First-principles data

According to PBEsol, tetragonal CaZn2SnSi (space group I-4m2) (remark: without LO-TO splitting) has a highest zone-center phonon frequency of 254 cm-1. At the r2SCAN+D4 level, hexagonal InGaO3 (space group P63/mmc) (+0.75% shear strain between [0001] and [11-20]) shows a lowest optical phonon at the zone centre (negative if imaginary) of 87.22 cm⁻¹, a mean electronic relative permittivity of 4.072 and a long-wavelength refractive index (mean over directions) of 2.018. According to HSE03, 2H-MoTe2 (space group P63/mmc) (at 2 GPa) has a calculated smallest direct gap of 1.314 eV. Measurements on MoTe2 (P63/mmc) at ambient pressure find a smallest direct gap of 1.06 eV (spectroscopic ellipsometry). According to WC, RbK4AuSb2 (space group R-3m) has a calculated band gap of 0.84 eV.